{"compound": "GeSnO4", "space_group": "P2_1/c", "system": "biaxial ε_∥ = -0.8%, (001) plane", "method": "PBE", "lattice constant a [Å]": 5.494, "lattice constant b [Å]": 4.654, "lattice constant c [Å]": 5.570, "density [g/cm³]": 6.428, "mean distance to the nearest neighbour [Å]": 1.934, "shortest distance from Sn to its first shell of neighbours [Å]": 2.056}
{"compound": "cubic lead hafnate", "space_group": "Pm-3m", "method": "PBE", "remark": "without LO-TO splitting", "top optical phonon [cm-1]": 549}
{"compound": "In2Au", "space_group": "P-3m1", "method": "PBE", "volume [Å³/atom]": 24.6, "measured": "In2Au (Fm-3m): volume 22.91 Å³/atom (diffraction)"}
{"compound": "SnGeSi14", "space_group": "P-42m", "system": "+0.8% biaxial strain in the (001) plane", "method": "PBE", "volume [Å³/atom]": 21.6}
{"compound": "VMgNa2F8", "space_group": "I-4", "method": "PBE+U", "energy of formation [eV/atom]": -3.16}
{"compound": "Al3Ga3Sb5P", "space_group": "P3m1", "method": "PET-OMat-S (machine-learned potential)", "energy of formation [eV/atom]": -0.15}
{"compound": "GeSi5N8", "space_group": "Pm", "system": "biaxial ε_∥ = -3%, (001) plane", "method": "PW91", "calculated band gap [eV]": 4.17}
{"compound": "PbCdSe2", "space_group": "I4/mcm", "method": "r2SCAN", "density [g/cm³]": 7.798, "mean distance to the nearest neighbour [Å]": 2.844, "lattice constant a [Å]": 7.571, "lattice constant c [Å]": 7.096, "mean distance from the Se site to its 2 nearest neighbours [Å]": 2.701}
{"compound": "Al5BN6", "space_group": "R3", "system": "+0.5% biaxial strain in the (0001) plane", "method": "PBE", "calculated smallest direct gap [eV]": 4.305}
{"compound": "VZr3O8", "space_group": "Pm-3m", "method": "PBEsol", "energy of formation [eV/atom]": -3.07}
{"compound": "CuAlO2 (cuprous aluminate)", "space_group": "Pna2_1", "system": "biaxial ε_∥ = +1%, (010) plane", "method": "WC", "calculated band gap [eV]": 0.70}
{"compound": "ZnBe5Hg3Cd3S12", "space_group": "P31m", "method": "MACE-MPA-0 (machine-learned potential)", "volume [Å³/atom]": 20.5}
{"compound": "Mn2NdCa3O8", "space_group": "P4mm", "method": "PBE+U", "lattice constant a [Å]": 3.847, "lattice constant c [Å]": 11.87}
{"compound": "GaIn2P2As", "space_group": "Imm2", "method": "mBJ", "hole mass (harmonic mean over directions) [m_e]": 0.241}
{"compound": "ScBSb2", "space_group": "Amm2", "method": "r2SCAN", "remark": "doubtful: it includes the strain energy of another functional's geometry", "energy of formation [eV/atom]": 0.09}
{"compound": "MoWSe2Te2", "space_group": "P2_1/m", "method": "PBE+D3(BJ)", "lattice constant a [Å]": 6.258, "lattice constant b [Å]": 3.310, "lattice constant c [Å]": 13.23, "density [g/cm³]": 8.507, "mean distance to the nearest neighbour [Å]": 2.611, "β of the conventional cell [°]": 99.17}